Calculated properties

HSE06 gives SnGeSeTe(11-20) surface (R3m, No. 160) (19.1 Å thick film) a theoretical smallest direct gap of 0.814 eV.
PBEsol gives In2AlGaO6 (Cm) (remark: doubtful) a hole mass (harmonic mean over directions) of 2.759 m_e.
PET-OMat-S (machine-learned potential) gives Nb-site vanadium in WNbS2Se2 (P-6m2, No. 187) (substitution level 1/4) (remark: doubtful: it includes the strain energy of another functional's geometry) a substitution energy of 0.2 eV.
r²SCAN predicts that a (100)-oriented surface of lautite (CuAsS) (22.3 Å thick film) has an ionization energy of 4.3 eV.
PBE predicts that LaLi3CSe (P3m1, No. 156) has an elastic constant C13 of 18.23 GPa, an elastic constant C33 of 113.6 GPa, an elastic constant C44 of 32.27 GPa, a Poisson's ratio (Hill average) of 0.202, a longitudinal speed of sound in a polycrystal of 4.874 km/s and a transverse speed of sound in a polycrystal of 2.980 km/s.
PBEsol predicts that the (110) surface of zinc-blende SiGe (F-43m) (17.6 Å film, hydrogen-capped) has an electron affinity of 3.6 eV.
PBE gives rock-salt ScN(110) surface (Fm-3m, No. 225) (11.1 Å thick film) (remark: doubtful: it includes the strain energy of another functional's geometry) a surface energy of 2.7 J/m².
HSE06@PBE predicts that Li2HCl(11-20) surface (R-3m, No. 166) (5.0 Å thick film) has an ionization energy of 5.8 eV.
PBE gives a (010) film of Ca2AgSi (about 8 Å thick (on the ordered crystal's own axes), with Au for the outermost Ag) a theoretical band gap of 0.0 eV.
PBEsol predicts that AlIr2Si2 (P-3m1, No. 164) has a density of states within about 0.2 eV of the Fermi level of 0.211 states/eV per atom.
r²SCAN predicts that B1 KF has an electron effective mass of 0.55 electron masses.
SCAN predicts that the (110) surface of diamond cubic Si (Fd-3m) (5.8 Å film, hydrogen-capped) has an ionization energy of 5.1 eV.
r²SCAN gives α-Ge3N4 a lattice constant a of 8.224 Å and a lattice constant c of 5.946 Å. In experiments on Ge3N4 (P31c), a = 8.202, c = 5.941 Å (powder).
PBE predicts that a two-dimensional structure of NbOBrI (C2, No. 5) (layer number N = 1) has an ionization energy of 5.6 eV.
MACE-MPA-0 (machine-learned potential) gives the (0001) surface of Sc2O3 (R-3c) (4.8 Å film) a surface energy of 1.3 J/m².
PBEsol predicts that Nb-site Ta (site 2 of 2) in NbSiC2 (P63mc, No. 186) (x_Ta = 25%) has a lattice constant a of 3.195 Å, a lattice constant c of 22.02 Å, a mean distance from the doped site to its 4 nearest neighbours of 2.078 Å and a change in volume per atom of 0.032 %.
PBE gives a neutral missing C atom (3-fold site) in TaSi3C2Ge2 (Pm, No. 6) (supercell of 32 atoms) a density of states within about 0.4 eV of the Fermi level of 0.248 states/eV per atom.
PBE gives a neutral F vacancy in Ca3PbF8 (Pm-3m) (24-atom cell, from the pure elements) a formation energy of 5.7 eV.
LDA predicts that Zn2Mg2CoO5 (Imm2, No. 44) (remark: doubtful: it includes the strain energy of another functional's geometry) has a formation energy of -2.0 eV per atom.
LDA gives the (10-10) surface of Ti2CrN3 (P-3m1) (5.1 Å film) a density of states within about 0.2 eV of the Fermi level of 0.483 states/eV per atom, a spin polarisation near the Fermi level of 23.92 % and a largest spin moment on one atom of 0.771 μB.
PBE gives wolframite NbInO4(001) surface (7.8 Å thick film) a surface energy of 1.1 J/m².
PBE+D3(BJ) predicts that VTaZrHfTe8 (P2/m, No. 10) has a magnetic moment of 0.1 μB per atom.
MACE-MPA-0+D3(BJ) (machine-learned potential) predicts that neutral antisite Sr on the Hf sublattice in TiHfSrBaO6 (F-43m, No. 216) (40-atom supercell, referenced to the pure elements) has a formation energy of 7.4 eV.
PBEsol gives a neutral missing Cd atom (site 1 of 2) in ZnCdSe2 (P3m1, No. 156) (32-atom supercell, referenced to the pure elements) (remark: doubtful) a formation energy of 2.8 eV.
PBE predicts that the (010) surface of LiAg3Br4 (C2/m) (4.1 Å film) has a surface energy of 0.1 J/m².
PBEsol gives TiZrO4 (Pc, No. 7) a volume of 11 Å³ per atom.
PBE predicts that a (110) film of Si2N2O (about 9 Å thick, with P for the outermost N) has an electron affinity of 3.8 eV.
LDA predicts that a neutral O vacancy (site 1 of 3) in CrO3 (Ama2) (32-atom cell) has a net spin moment of the cell of 2 μB and a largest spin moment on one atom of 1.140 μB.
Stillinger-Weber (force field) predicts that Hg3S2Te (P3m1) has a volume of 28 Å³ per atom.
PBEsol predicts that Ag2SbPS6 (Cm, No. 8) has an electron effective mass of 1.21 electron masses.
PBE gives a neutral missing Ba atom (site 1 of 2) in RuMoSr2Ba2O8 (Amm2, No. 38) (28-atom supercell, referenced to the pure elements) a formation energy of 4.4 eV.
r²SCAN gives Bi substituting for Si (next to 1 Mo, 2 Nb, 9 Si and 2 Ti) in TiNb2MoSi8 (C222) (6.25% Bi) a density of states within about 0.4 eV of the Fermi level of 0.363 states/eV per atom.